Calculated properties

Task: estimate the SevenNet-0 (machine-learned potential) result for Mn6FeInO2 (space group Fm-3m) (-3.6% biaxial strain in the (001) plane).
Answer: volume per atom 15.9 A^3/atom

Q: What does GGA-PBEsol give for strontium oxide (SrO) (space group Pm-3m)?
A: The volume per atom is 14.6 A^3/atom.
In the lab, SrO (Fm-3m) shows a volume of 17.01 Å³/atom (diffraction).